Calculated properties

Calculations on AcScSeO6 (P312) with PBEsol yield an incompressibility of 133 GPa.
Calculations on L12 FePt3 (Pm-3m) with PBEsol (remark: not the ground state; without LO-TO splitting) yield an ω_max(Γ) of 194 1/cm.
Calculations on rock-salt ScS (Fm-3m) (under uniaxial strain of -0.75% in the [001] direction) with optB86b-vdW (remark: without LO-TO splitting) yield an ω_max(Γ) of 336 1/cm.
With WC, we obtain for Pt5Sn intermetallic (P-1) a mean density of states in a window of roughly ±0.4 eV centred on E_F of 0.807 states/eV per atom.
Calculations on YInCO (R-3m) with LDA yield an effective mass of electrons of 0.27 m_0.
Calculations on TaW2Mo5 intermetallic (I4/mmm) with PBEsol yield an incompressibility of 284 GPa.
With evGW0@r2SCAN, we obtain for SrTe (P63/mmc) (+1.2% uniaxial strain along [11-20]) a calculated lowest direct band-gap energy E_dir of 3.611 eV. As measured, unstrained SrTe (Fm-3m) has a smallest direct gap of 3.6 eV (optical spectroscopy).
With r²SCAN, we obtain for MgTe (magnesium telluride) (Cm) a ρ_calc of 3.731 g/cc, a ⟨d_NN⟩ of 2.799 angstrom and a mean interatomic distance between tellurium and its 4 nearest neighbouring atoms of 2.800 angstrom. Experiment gives MgTe (wurtzite, P63mc) a density of 3.85 g/cm³.
Calculations on KAgO2 (potassium silver oxide) (C2/c) with AM05 yield a cell volume per atom of 20.1 Å³/atom.
With rSCAN, we obtain for CuSnS3 (copper tin sulfide) (R-3) (under uniaxial strain of -2.25% in the [0001] direction) a mean density of states in a window of roughly ±0.2 eV centred on E_F of 0.715 states/eV per atom.
Calculations on Mg3BeAs2O (P4/mmm) with HSE06 yield a calculated lowest direct band-gap energy E_dir of 0.328 eV.
With PBEsol, we obtain for Be2SnGeP4 (I-4) (remark: doubtful) a relative permittivity ε_r (electronic contribution, averaged over directions) of 11.17 and a zero-frequency electronic refractive index (directional average) of 3.342.
Calculations on Rb2AsF5 (I4mm) with LDA (remark: doubtful) yield an effective mass of electrons of 3.55 m_0.
Calculations on Sc6Co3In2Ga (Cmmm) with LDA yield a total magnetic moment per atom of 0.14 μ_B/atom.
With PBEsol, we obtain for MgZn3Se3Te (P3m1) a lowest optical-branch frequency at the BZ center (negative for an imaginary mode) of 37.42 1/cm.
Calculations on AlB2-type HfB2 (P6/mmm) ((10-10) biaxial strain, ε = +1.5%) with r²SCAN yield a lowest optical-branch frequency at the BZ center (negative for an imaginary mode) of 420.1 1/cm.
Calculations on MgHfZnGa intermetallic (Pmmm) with SCAN+rVV10 yield a cell volume per atom of 16.9 Å³/atom.
Calculations on MoTeSe (Cm) with LDA yield a formation enthalpy of -0.43 eV atom⁻¹.
Calculations on CrNi2Ag intermetallic (P4/mmm) (at a pressure of 5 GPa) with r²SCAN yield a mean density of states in a window of roughly ±0.2 eV centred on E_F of 0.823 states/eV per atom and an average Fermi velocity of 3.458 10⁵ m/s.
Calculations on Al2SSe2 (Cm) with PBEsol yield a calculated energy gap of 1.21 eV.
With PBEsol, we obtain for WPtCd intermetallic (P4/nmm) (+3% (001) biaxial strain, out-of-plane dimension fixed) (remark: without LO-TO splitting) an ω_max(Γ) of 199 1/cm.
Calculations on CsRbTe2 (cesium rubidium telluride) (Pmc2_1) ((001) biaxial strain, ε = -2%) with PBEsol (remark: without LO-TO splitting) yield an ω_max(Γ) of 164 1/cm.
Calculations on Zr3Nb3Ir2 (Pmm2) (on the lattice of Ti3Nb3Ir2) with PBEsol yield a mean density of states in a window of roughly ±0.2 eV centred on E_F of 0.734 states/eV per atom.
Calculations on Zr2SiGeO8 (I-4m2) with r2SCAN-L yield a cell volume per atom of 11.4 Å³/atom.